Calculated properties

According to MS-PBEl, the Cd-Rh-In compound CdRh2In [No. 225] has a calculated E_gap of 0.00 eV.

According to r2SCAN, GeS2 [No. 122] (remark: without LO-TO splitting) has an ω_max(Γ) of 404 cm^-1.

According to r2SCAN, yttrium lutetium boride (Y3LuB4) [No. 8] (-1.6% biaxial strain in the (001) plane) has a calculated E_gap of 0.00 eV.

According to HSE06+D3, SeO2 [No. 26] (+1% uniaxial strain along [010]) has a calculated minimum direct band gap of 5.548 eV.

According to LDA, barium scandium titanium oxide (Ba2ScTiO6) [No. 225] (on the lattice of Ba2ScSnO6) has an electronic DOS in a window of about ±0.2 eV centered on the Fermi energy of 0.686 states/eV per atom.

At the HSE06 level, titanium gallium silicide (Ti4Ga3Si5) [No. 8] shows a mean atomic volume of 14.7 Å^3/atom.

According to rMGGAC, rubidium chromium fluoride (Rb2CrF5) [No. 123] (+4.5% biaxial strain in the (001) plane) has a highest spin moment of any atom of 2.847 μB.

According to PBEsol, Ca3Ga2As4 [C2/c] (remark: doubtful) has a static εr of 22.5.

According to MACE-MPA-0 (machine-learned potential), rubidium mercury bismuth bromide (RbHgBiBr6) [No. 149] has an enthalpy of formation of -1.07 eV/atom.

According to HSE06, magnesium titanium tin carbide (MgTi4SnC2) [No. 187] has a calculated E_gap of 0.00 eV.

According to r2SCAN, Mg3ZnO4 [Pmm2] (at 4 GPa) has a κl,avg (300 K) of 33.30 W m-1 K-1 and an average lattice thermal conductivity of the isotopically pure crystal at 300 K of 34.66 W m-1 K-1.

At the PET-OMAD-S (machine-learned potential) level, ordered GaAs0.75P0.25 [No. 8] shows a mean atomic volume of 22.0 Å^3/atom.

In experiments on unstrained TiO2 (anatase, I41/amd), the smallest direct gap is 3.98 eV (experiment quoted from earlier work). According to TPSS, TiO2-II (-0.5% biaxial strain in the (001) plane) has a calculated minimum direct band gap of 2.941 eV.

At the HSE06 level, CsRb2Br3F6 [No. 12] shows a me* of 0.95 m₀.

Experiment gives La3InO (Pm-3m) a band gap of 0 eV (perovskite, a metal, no gap). According to sX-LDA, inverse perovskite La3InO has a calculated E_gap of 0.00 eV.

According to M06, InGa3SbAs3 [Amm2] (at 0.5 GPa) has a calculated minimum direct band gap of 1.120 eV.

At the r2SCAN+D4 level, calcium indium oxide (Ca2In2O5) [No. 121] shows a static εr of 10.7.

At the rev-vdW-DF2 level, cesium strontium fluoride (Cs2SrF4) [No. 139] (remark: doubtful) shows an orientationally averaged effective hole mass (harmonic average) of 4.717 m₀.

According to PBEsol, Au3Hg2In3Te8 [P-4] has an enthalpy of formation of -0.16 eV/atom.

Experimentally, unstrained AlN (P63mc) has a volume of 10.43 Å³/atom (diffraction). According to LDA, wurtzite AlN [No. 186] (-2.25% biaxial strain in the (11-20) plane) has a mean atomic volume of 10.0 Å^3/atom.

According to rev-vdW-DF2, SrPd2Sn2 [I4/mmm] has an enthalpy of formation of -0.55 eV/atom.

According to r2SCAN, platinum zinc silicide (Pt2Zn2Si) [No. 164] (on the lattice of Pt2Zn2Ge) has a ⟨dNN⟩ of 2.547 Å and a mean distance between the silicon site and the 6 closest atoms of 2.524 Å.

According to LDA, TiCu3 [Pm-3m] (remark: doubtful) has a wavenumber of the lowest-lying optical phonon at the Brillouin zone centre (negative if imaginary) of 128.6 cm^-1.

According to r2SCAN, the Mg-Zn-Ga compound MgZnGa [No. 194] (remark: without LO-TO splitting) has an ω_max(Γ) of 259 cm^-1.

At the HSE06 level, NbGaF6 [P312] shows a calculated minimum direct band gap of 4.281 eV.

According to GFN1-xTB (tight binding), W [No. 229] (+0.75% uniaxial strain along [110]) has an E(ε) − E(0) of 1.151 meV/atom and a uniaxial stress (+ tensile, − compressive) of 2.717 GPa.

At the HISS level, LiY2AuO2Te2 [No. 115] shows a calculated minimum direct band gap of 2.373 eV.

At the LDA level, titanium germanide (Ti2Ge) [No. 140] shows an electronic DOS in a window of about ±0.2 eV centered on the Fermi energy of 0.531 states/eV per atom.

At the PBEsol level, the W-Pt compound W2Pt3 [No. 139] shows an enthalpy of formation of -0.27 eV/atom.

At the r2SCAN level, Na2Ag2Br3I [No. 123] shows a me* of 0.25 m₀.

According to PBEsol, ordered Mg0.2Zn0.8O [No. 119] has an enthalpy of formation of -1.70 eV/atom.

According to HSE06, Cu2ZnSnSeTe3 [No. 8] (remark: doubtful) has a calculated minimum direct band gap of 0.567 eV.